DFT results

tetragonal AgI by GFN1-xTB (tight binding) (remark: doubtful: it relaxed to a cell whose proportions differ from the given one's by over 8%) => calculated minimum direct energy gap 2.778 eV; vs experiment: AgI (P63mc): band gap = 2.8 eV
SnS2, freestanding sheet, in-plane εxx = εyy = +3% by PBE0@PBE => calculated minimum direct energy gap 3.445 eV
Ba2F3Cl [R3m] by HSE06@PBE => calculated minimum direct energy gap 7.447 eV
BaH2 [Pnma] by DFT (LDA) => calculated minimum direct energy gap 3.043 eV
Sn4S5Se3 [R3m], uniaxial strain ∥ [1-100]: -0.75% by DFT (LDA) => calculated minimum direct energy gap 0.409 eV; vs experiment: unstrained SnS1.25Se0.75 (alloy, P-3m1): optical gap = 1.71 eV (300 K, piezoreflectance)
MoCrO6, freestanding sheet by HSEsol (remark: doubtful: the run may have ended in a false, metastable or unconverged electronic or spin state) => calculated minimum direct energy gap 2.545 eV
NbInO4 [P-4m2] by GW (G0W0 from PBE) => calculated minimum direct energy gap 3.385 eV
PbGeSSe [Pmc21] by HSE06@PBE => calculated minimum direct energy gap 1.353 eV
Ca3CTe [Pm-3m] by B3LYP => calculated minimum direct energy gap 0.464 eV
Al2Ga2P3As [Pm], at 0.5 GPa by GW (G0W0 from PBE) => calculated minimum direct energy gap 2.141 eV
Ta2O5 [I4/mmm] by DFT-PBEsol => calculated minimum direct energy gap 1.608 eV; vs experiment: Ta2O5 (Amm2): band gap = 4.0 eV (powder, diffuse reflectance)
NbTaNa2O6 [P4/mmm] by HSE06@PBE => calculated minimum direct energy gap 3.889 eV